Q: What does r²SCAN give for Cu17 S10 Te3 (space group #5)?
A: The average volume per atom is 17.5 A^3/atom.

Q: What does PBE0 give for Ba1 F6 Ge1 (space group #166)?
A: The computed VBM–CBM gap is 9.32 eV.

Task: estimate the PBEsol result for the (10-14) surface of CuBe3AlO5 (space group R3m).
Answer: specific surface energy 1.62 J m⁻²

Q: What does DD-RSH-CAM with spin-orbit coupling give for Cd1 Ge1 N2 (space group #122)?
A: The computed DD-RSH-CAM Eg(min. direct) − Eg(fundamental) is 0.00 eV.

Q: What does r2SCAN+rVV10 give for the lanthanum iridium tin antimonide LaIr4Sn3Sb9 (space group #146)?
A: The theoretical density is 9.65 g/cc and the atomization energy per atom is 4.64 eV atom⁻¹.

Task: estimate the the study of doping limits (r2SCAN, against HSE06's band edges) result for KAuO (space group I4/mmm).
Answer: EF − EV at the p-type doping limit 0.04 eV and EC − EF at the n-type doping limit 0.22 eV

Task: estimate the r²SCAN result for the (211) surface of titanium silicide Ti5Si4 (space group #92).
Answer: specific surface energy 2.18 J m⁻²

Q: What does r2SCAN+rVV10 give for ZnSiO3 (space group Pnma)?
A: The theoretical density is 4.59 g/cc, the E_hull (compound itself excluded from the hull) is 67 meV per atom and the atomization energy per atom is 5.46 eV atom⁻¹.
In experiments on ZnSiO3 (amorphous), the density is 3.86 g/cm³ (glass).

Q: What does r²SCAN give for spinel CdAl2O4(100) surface (remark: may be polar)?
A: The specific surface energy is 1.84 J m⁻².

Q: What does r2SCAN+U+rVV10 give for N4 Ni1 O6(210) surface (space group #7) (remark: perhaps lowered by a distortion)?
A: The specific surface energy is 0.28 J m⁻².

Task: estimate the r²SCAN result for the (001) surface of chromium ruthenium indium germanide Cr3Ru2InGe (space group #129).
Answer: work function 4.72 eV

Q: What does r2SCAN+rVV10 give for the nickel indium tantalum telluride Ni12In6TaTe12 (space group #2)?
A: The average volume per atom is 20.3 A^3/atom.

Task: estimate the r²SCAN result for BaSc8Zr31 (space group P-6m2).
Answer: shear modulus μ 41 GPa and modulus of elasticity in tension 106 GPa

Task: estimate the r²SCAN result for the nickel cobalt oxide Ni2CoO6 (space group #58).
Answer: magnetic moment per atom 0.11 μB/atom

Q: What does r²SCAN give for Al8 As7 Bi1 S8 Zn8(0001) surface (space group #160) (remark: may be polar)?
A: The specific surface energy is 0.83 J m⁻².

Task: estimate the r²SCAN result for SiSe2 (space group I-42d).
Answer: r2SCAN electronic dielectric constant 5.98

Q: What does r2SCAN+U give for the lithium manganese oxide Li6MnO4 (space group #137)?
A: The magnetic moment per atom is 0.00 μB/atom.

Q: What does r²SCAN give for Ni3Zn intermetallic (space group #221)?
A: The formation energy is -0.10 eV atom⁻¹.

Task: estimate the r²SCAN result for SrMgCdP2 (space group P21/c).
Answer: static relative permittivity εr screening a point charge 14.9

Task: estimate the HSE06 result for NbFeOsAl intermetallic (space group #216).
Answer: computed Eg^dir 0.92 eV and computed E_gap with SO coupling 0.85 eV

Q: What does r²SCAN give for Ca4 Co5 Fe3 O24 Sr4 (space group #1)?
A: The formation energy is -2.07 eV atom⁻¹.

Task: estimate the r²SCAN result for the zirconium gold carbide Zr4Au2C3 (space group #166).
Answer: theoretical density 9.43 g/cc, atomization energy per atom 6.68 eV atom⁻¹ and electronic DOS g(EF) 0.25 per eV per atom

Task: estimate the r2SCAN+rVV10 result for B2 Ca1 O4 (space group #60).
Answer: magnetic moment per atom 0.00 μB/atom

Q: What does r²SCAN give for the indium chromium titanium nitride In2Cr2Ti4N5 (space group #164)?
A: The maximum atomic magnetic moment μ_max is 2.28 Bohr magnetons, the Js is 0.00 T, the absolute spin polarisation at the Fermi level is 0.00 % and the lowest energy among non-FM spin configurations, referenced to FM is -58 meV per magnetic atom.

Q: What does r2SCANh give for the barium copper niobium oxide Ba7CuNb16O48 (space group #6) (remark: the magnetic order is undecided)?
A: The maximum atomic magnetic moment μ_max is 0.73 Bohr magnetons and the Js is 0.01 T.

Q: What does r2SCAN+rVV10 give for the calcium platinum scandium iodide CaPtSc6I12 (space group #148)?
A: The magnetic moment per atom is 0.00 μB/atom.

Q: What does r²SCAN give for the cobalt nickel tin antimonide Co5Ni2Sn6Sb (space group #191)?
A: The theoretical density is 8.76 g/cc, the E_hull (compound itself excluded from the hull) is 74 meV per atom, the atomization energy per atom is 3.93 eV atom⁻¹ and the electronic DOS g(EF) is 0.41 per eV per atom.

Q: What does HSE06 give for the magnesium tin nitride MgSnN2 (space group #115)?
A: The computed Eg^dir is 2.02 eV and the computed E_gap with SO coupling is 2.02 eV.
As measured, MgSnN2 (alloy, Fm-3m) has a band gap of 2.3 eV.

Task: estimate the r²SCAN result for Er2OS2 (space group P21/c).
Answer: formation energy -2.98 eV atom⁻¹

Task: estimate the r²SCAN result for the potassium bismuth oxide K3BiO3 (space group #217).
Answer: computed Eg^dir 3.38 eV

Q: What does r2SCAN+rVV10 give for RaPo (space group Fm-3m)?
A: The shear modulus μ is 15 GPa and the modulus of elasticity in tension is 39 GPa.

Q: What does r²SCAN give for the sodium bismuth oxide Na3Bi2O6 (space group #5)?
A: The theoretical density is 5.94 g/cc, the E_hull (compound itself excluded from the hull) is 43 meV per atom and the atomization energy per atom is 3.63 eV atom⁻¹.